DFT results

r²SCAN gives Tc2P (space group Pnma) a mean atomic volume of 13 A^3/atom.
r²SCAN predicts that Zr2SiN4 (space group Fd-3m) has a mean atomic volume of 12 A^3/atom.
r²SCAN+U predicts that MnAuAlO4 (space group P2/c) has a mean atomic volume of 12 A^3/atom.
r²SCAN+U predicts that KCuO2 (space group Cmcm) has a mean atomic volume of 17 A^3/atom. In the lab, it shows a volume of 17.39 Å³/atom (diffraction).